Calculated properties

Crystal, Space group, System, Method, Remark, Net magnetic moment [μB per atom], expt.
GdN, Fm-3m, "(001) surface, 19.9 Å film", DFT (PBE), -, 3.50, -
AlFe, No. 221, "(110)-oriented surface, film 10.2 angstroms in thickness", DFT (PBEsol), -, 0.64, -
NbVSe4, No. 10, "atomically thin sheet, layer count 2", PBE+D3(BJ), -, 0.19, -
PtNi, No. 187, "(11-20)-oriented surface, film 6.8 angstroms in thickness", DFT (PBE), -, 0.58, -
AlMnCrSb, No. 4, "(001)-oriented surface, film 5.0 angstroms in thickness", r2SCAN+rVV10, -, 1.90, -
CrLiPBr, No. 156, -, DFT (PBE), -, 0.75, -
SnNiTl2Te4, No. 121, "(100)-oriented surface, film 4.2 angstroms in thickness", DFT (PBEsol), -, 0.25, -
FeB, -, "(010) film, about 7 Å thick, with Co for the outermost Fe", DFT (r2SCAN), -, 0.76, -
VHfO4, No. 14, -, DFT (PBE), -, 0.17, -
Mn2CsP2, No. 139, "(101)-oriented surface, film 10.9 angstroms in thickness", revPBE, -, 0.90, -
W2VTiO10, No. 25, -, DFT (PBEsol), -, 0.04, -
Ni2O3, No. 167, "(0001)-oriented surface, film 4.4 angstroms in thickness", DFT (r2SCAN), -, 0.40, -
GeCrTe3, No. 148, "atomically thin sheet, layer count 2", DFT (LDA), -, 0.60, -
NbVO4, No. 14, "(010)-oriented surface, film 4.7 angstroms in thickness", r2SCAN+D3(BJ), -, 0.33, -
Ni2MgO4, No. 88, -, DFT (PBE), -, 0.29, -
FeB-type MnB, -, -, DFT (LDA), -, 0.96, saturation moment per atom = 0.96 μB
Ti3Nb, Fm-3m, -, DFT (PBE), -, 0.38, -
FeNi, No. 12, "(001)-oriented surface, film 8.5 angstroms in thickness", DFT (PBEsol), -, 1.70, -
Fe2Cr3, No. 12, -, DFT (LDA), doubtful, 0.65, -
CoMn, No. 221, "(110)-oriented surface, film 4.0 angstroms in thickness", DFT (r2SCAN), -, 2.72, -
Ti2Ga, -, "(10-10) film, about 8 Å thick, with Sn for the outermost Ga", DFT (r2SCAN), doubtful, 0.31, -
FeCu, No. 166, "(11-20)-oriented surface, film 4.9 angstroms in thickness", DFT (PBEsol), -, 1.38, -
CrCoSi2, No. 4, "(100)-oriented surface, film 13.7 angstroms in thickness", DFT (PBE), -, 0.18, -
kalininite (Cr2ZnS4), -, -, DFT (PBE), -, 0.86, "saturation moment per atom = 0.8571 μB (single crystal, in a saturating field, 1.5 K, pulsed-field magnetisation)"